Computed values

ordered Mg₀.₅Zn₀.₅O (Pmn2₁), -0.8% uniaxial strain along [001] by HSE06 hybrid DFT -> computed band gap 3.36 eV [observed: Mg0.5Zn0.5O (alloy, P63mc): band gap = 4.5 eV (film)]
fcc elemental iron by r2SCAN meta-GGA (remark: not the ground state; doubtful) -> volume 12.2 Å³ per atom [observed: volume = 11.58 Å³/atom (diffraction)]
manganese(II) selenate (Cmcm), spins alternating (001) planes by SCAN -> net moment 0.00 μB per atom
Na₂NbO₆Ta (R3), +1.5% shear strain between [1-100] and [0001] by PBE0@PBE (remark: doubtful: the k-points may have missed a band edge, or a crossing of bands) -> computed band gap 7.02 eV
MoReS3Se (Pmm2), +0.8% uniaxial strain along [010] by rev-vdW-DF2 -> computed band gap 0.00 eV
Hf₃N₈Si₃ (Pm) by PET-OMat-S (machine-learned potential) -> volume 13.6 Å³ per atom
cubic strontium tin oxide (Pm3̄m) by GW (G0W0@LDA) -> computed band gap 3.22 eV [observed: SrSnO3 (orthorhombic perovskite, Pnma): band gap = 4.27 eV (indirect)]
ordered TiSi₀.₅Ge₀.₅ (C2/m) by DFT (PBEsol) -> density of states within about 0.2 eV of the Fermi level 0.591 states/eV per atom, mean Fermi velocity 3.703 10⁵ m/s
ordered Cd₀.₅Zn₀.₅S (P4̄m2) by DFT (PBEsol) (remark: doubtful: the k-mesh, or the interpolation on it, may be too coarse) -> static permittivity 9.6
Li2SrTa2O7 (I4/mmm) by DFT (PBE) -> mean electron mass 0.43 electron masses
hcp copper, +2% biaxial strain in the (11-20) plane by MEAM (force field) -> volume 12.1 Å³ per atom [observed: unstrained Cu (Fm-3m): volume = 11.58 Å³/atom (diffraction)]
BaO₆Ru₂Sr (P4/mmm), -4.5% biaxial strain in the (001) plane, other dimensions held by DFT (PBE) -> density of states within about 0.2 eV of the Fermi level 0.626 states/eV per atom, energy relative to the unstrained cell 74.47 meV/atom, mean in-plane stress, positive in tension -21.74 GPa
ScGa3O6 (R3), +1.5% uniaxial strain along [11-20] by MACE-MPA-0 (machine-learned potential) -> energy relative to the unstrained cell 1.582 meV/atom, uniaxial stress, positive in tension 3.244 GPa
Hf₂S₈TiZr (I4̄) by SevenNet-l3i5 (machine-learned potential) -> volume 20.5 Å³ per atom
Cd₅HgS₆ (Cm) by DFT (PBE) -> energy of formation -0.55 eV per atom
BaLi₂Se₂ (I4/mmm) by DFT (PBE) -> density 4.410 g/cm³, mean distance to the nearest neighbour 2.754 Å, lattice constant a 4.146 Å, lattice constant c 13.54 Å, mean distance from the Li site to its 4 nearest neighbours 2.575 Å
C₃O₈Sn (C2) by DFT (PBE) -> mean electron mass 0.67 electron masses
Cd6S5Se (P3m1), -0.8% biaxial strain in the (10-10) plane by Stillinger-Weber (force field) -> energy relative to the unstrained cell 1.319 meV/atom, mean in-plane stress, positive in tension -1.050 GPa
pentafluorophosphorane (P6₃/mmc), +2.25% shear strain between [1-100] and [0001] by PBEsol+D3(BJ) -> energy relative to the unstrained cell 0.087 meV/atom, shear stress 0.092 GPa
Ag₂O₄PbSn (P3̄m1), at 4 GPa by HSE03 -> computed band gap 0.00 eV
Ta (Im-3m), +4.5% biaxial strain in the (110) plane by r2SCAN meta-GGA -> density of states within about 0.2 eV of the Fermi level 1.391 states/eV per atom, mean Fermi velocity 5.554 10⁵ m/s, energy relative to the unstrained cell 51.73 meV/atom, mean in-plane stress, positive in tension 8.826 GPa
aluminium antimonide, -1.6% uniaxial strain along [110] by PBE+D3(BJ) (remark: without LO-TO splitting) -> top optical phonon 321 cm⁻¹ [observed: unstrained AlSb (F-43m): highest zone-centre phonon = 319 cm⁻¹ (infrared reststrahlen reflectivity)]
2H-WSe2 (P63/mmc), -0.5% biaxial strain in the (0001) plane by PBE+D3(BJ) -> static permittivity 13.3 [observed: unstrained WSe2 (P63/mmc): static permittivity = 16 (in the basal plane)]
MgZn4S3Se2 (R3m), -2.4% biaxial strain in the (0001) plane by vdW-DF-cx -> volume 21.4 Å³ per atom